Simulation summary

YTaO4 (P-4m2), P = 3 GPa by SevenNet-l3i5 (machine-learned potential) -> volume per atom 11 A^3/atom [experiment: YTaO4 (P2/c) at ambient pressure: volume 12.25 Å³/atom (diffraction)]
Li2LaGa (Fm-3m) by GGA-PBE -> ΔH_f -0.3 eV/atom